| Compound | Space group | Case | lab value | Theory | Remark | Result |
|---|---|---|---|---|---|---|
| hexagonal CoNi3 | P-6m2 | +0.5% biaxial strain in the (0001) plane | unstrained CoNi3 (alloy, Fm-3m): ordered moment = 1.9 μB (for Co, neutron diffuse scattering) | r2SCAN+rVV10 | - | density of states within about 0.2 eV of the Fermi level 1.162 states/eV per atom; mean Fermi velocity 3.014 10⁵ m/s; spin polarisation near the Fermi level -76.05 %; largest spin moment on one atom 1.992 μB; energy relative to the unstrained cell 0.876 meV/atom; mean in-plane stress, positive in tension 2.422 GPa |
| rhombohedral In3Te4 | R-3m | +2.25% shear strain between [11-20] and [0001] | - | DFT (LDA) | - | density of states within about 0.2 eV of the Fermi level 0.213 states/eV per atom |
| hexagonal OZr3 | P6_322 | - | - | DFT (r2SCAN) | - | density of states within about 0.2 eV of the Fermi level 0.631 states/eV per atom |
| trigonal NiPt2 | P-3m1 | - | - | vdW-DF2 | - | density of states within about 0.2 eV of the Fermi level 1.390 states/eV per atom; mean Fermi velocity 3.259 10⁵ m/s; spin polarisation near the Fermi level -56.03 %; largest spin moment on one atom 0.922 μB |
| orthorhombic Co2GeRuSi2 | Amm2 | +2% uniaxial strain along [001], other dimensions held | - | DFT-PBEsol | doubtful: the average over energy may be far from the value at the Fermi level itself, and can even change the other way | density of states within about 0.2 eV of the Fermi level 0.588 states/eV per atom |
| tetragonal PrRuSi | P4/nmm | - | ordered moment = 2.67 μB (for Pr, by neutron diffraction) | HISS | - | density of states within about 0.2 eV of the Fermi level 0.506 states/eV per atom; spin polarisation near the Fermi level -27.59 %; largest spin moment on one atom 2.103 μB |
| tetragonal Co2GePdSi2 | P4/mmm | - | - | LAK | - | density of states within about 0.2 eV of the Fermi level 0.309 states/eV per atom; spin polarisation near the Fermi level -4.04 %; largest spin moment on one atom 0.881 μB |
| rhombohedral Co2RuSi2 | R3m | - | - | DFT-PBEsol | doubtful: the average over energy may be far from the value at the Fermi level itself, and can even change the other way | density of states within about 0.2 eV of the Fermi level 0.722 states/eV per atom |
| cubic Ba2IrO6 | Fm-3m | +3% biaxial strain in the (110) plane | - | DFT-PBEsol | - | density of states within about 0.2 eV of the Fermi level 0.602 states/eV per atom; energy relative to the unstrained cell 7.848 meV/atom; mean in-plane stress, positive in tension 2.764 GPa |
| γ-Cu3Sn | Fm-3m | - | - | DFT (LDA) | - | density of states within about 0.2 eV of the Fermi level 0.201 states/eV per atom; mean Fermi velocity 12.93 10⁵ m/s |
| VTa2NiSi4 | Pmm2 | at 3 GPa | - | HSE12s | - | density of states within about 0.2 eV of the Fermi level 0.257 states/eV per atom |
| tetragonal Pb4Ti5 | I4/mmm | - | - | DFT (r2SCAN) | - | density of states within about 0.2 eV of the Fermi level 0.764 states/eV per atom; spin polarisation near the Fermi level -6.57 %; largest spin moment on one atom 0.827 μB |
| rhombohedral AgNiSn6 | R-3 | - | - | MS-B86bl | - | density of states within about 0.2 eV of the Fermi level 0.447 states/eV per atom |
| monoclinic Hf2NbSe6 | C2/m | - | - | r2SCAN+D3(BJ) | - | density of states within about 0.2 eV of the Fermi level 0.348 states/eV per atom |
| tetragonal Ni2Pd5Sb | I4/mmm | - | - | OFR2 | - | density of states within about 0.2 eV of the Fermi level 1.037 states/eV per atom; spin polarisation near the Fermi level -63.72 %; largest spin moment on one atom 0.657 μB |
| monoclinic MoS5SeTa2 | Cm | +4.5% shear strain between [100] and [010] | - | DFT (LDA) | - | density of states within about 0.2 eV of the Fermi level 0.623 states/eV per atom |